DFT results

At the SevenNet-l3i5 (machine-learned potential) level, Ta2RuCo5 in Cmmm shows a bulk elastic modulus of 234 GPa.
According to MACE-MPA-0 (machine-learned potential), Sc3RuCoAl2Ga2 in Pm has a bulk elastic modulus of 106 GPa.
At the SevenNet-0 (machine-learned potential) level, Nb3Mo3Pt2 in R32 shows a bulk elastic modulus of 231 GPa.
According to PBEsol, CaY2Au2CuIn3 in Amm2 has a bulk elastic modulus of 82 GPa.
At the PBEsol level, fluorite-type yttrium(II) hydride shows a bulk elastic modulus of 87 GPa. When it is measured, the bulk modulus is 86.4 GPa.
At the PET-OMAD-S (machine-learned potential) level, Zr2CuAg3Si4 in C222 shows a bulk elastic modulus of 134 GPa.
At the PBEsol level, TiSnS3Se in Imm2 shows a bulk elastic modulus of 39 GPa.
At the PET-MAD-S 1.6 (machine-learned potential) level, Sc3RuGa2Zn3 in P-62m shows a bulk elastic modulus of 84 GPa.
According to rev-vdW-DF2, SnGe2SSe5 in Cm has a bulk elastic modulus of 35 GPa.
According to r²SCAN, Sc6PtS2 in P-62m has a bulk elastic modulus of 89 GPa.
At the PET-OMat-S (machine-learned potential) level, Hf3ZrTi2Ni2 in I4mm shows a bulk elastic modulus of 118 GPa.
According to r2SCAN+D3(BJ), Bi2SSe2 in Cm has a bulk elastic modulus of 34 GPa.
According to MEAM (force field), FeCoNi in Pnma has a bulk elastic modulus of 196 GPa. Experiment gives FeCoNi (alloy, Fm-3m) a bulk modulus of 177 GPa (from single-crystal sound velocities).
At the PET-OMat-S (machine-learned potential) level, Cs2MgSi in Cmcm shows a bulk elastic modulus of 10 GPa.
According to PBEsol, Ti3NbNi4 in I4mm has a bulk elastic modulus of 174 GPa.
At the PBEsol level, Ta3Mo3C4 in P4mm shows a bulk elastic modulus of 299 GPa.